Calculated properties

Cs6OCl4 (R-3c) by PBE0@PBE -> calculated VBM–CBM gap 4.46 eV
ordered PtS0.5SeTe0.5 (P3m1, trigonal) by LDA -> calculated VBM–CBM gap 0.00 eV
Cs3AuSe (P63/mmc, hexagonal) by PBE -> calculated VBM–CBM gap 1.83 eV
ordered Sn0.5Si0.5C (P3m1, trigonal), P3m1-type order, 38% pairs of dissimilar atoms by HSE06@PBE -> calculated VBM–CBM gap 2.18 eV
cubic perovskite LAO by PBE -> calculated VBM–CBM gap 3.55 eV [experimental value: LaAlO3 (perovskite): band gap = 5.6 eV (d-state bandgap)]
ordered Hf0.4Zr0.6O2 (I4/mmm, tetragonal), (001)-plane biaxial strain: +2% by PBEsol -> calculated VBM–CBM gap 3.04 eV
W2SSe3 (P-3m1) by PBE -> calculated VBM–CBM gap 0.65 eV
scheelite sodium perrhenate, with the lattice vectors of AgReO4 by PBEsol0 -> calculated VBM–CBM gap 5.98 eV
ordered Si0.5Ge0.5 (Pmma, orthorhombic) by GW (G₀W₀@PBE) -> calculated VBM–CBM gap 0.79 eV [experimental value: Si0.5Ge0.5 (alloy, amorphous): optical gap = 1.43 eV (film, hydrogenated a-Si,Ge:H, about 50 at.% Ge, magnetron sputtered, Tauc plot)]
cadmium chloride (R-3m, rhombohedral), [1-100]–[0001] shear strain: +1.5% by HSE06@PBE -> calculated VBM–CBM gap 4.75 eV [experimental value: unstrained CdCl2 (R-3m): band gap = 6.4 eV (single crystal, near-normal-incidence reflectance)]
ordered As2S1.5Te1.5 (C2/m, monoclinic), P = 3 GPa by LDA -> calculated VBM–CBM gap 0.00 eV
AgGaSeTe (P4/mmm, tetragonal) by RPBE -> calculated VBM–CBM gap 0.00 eV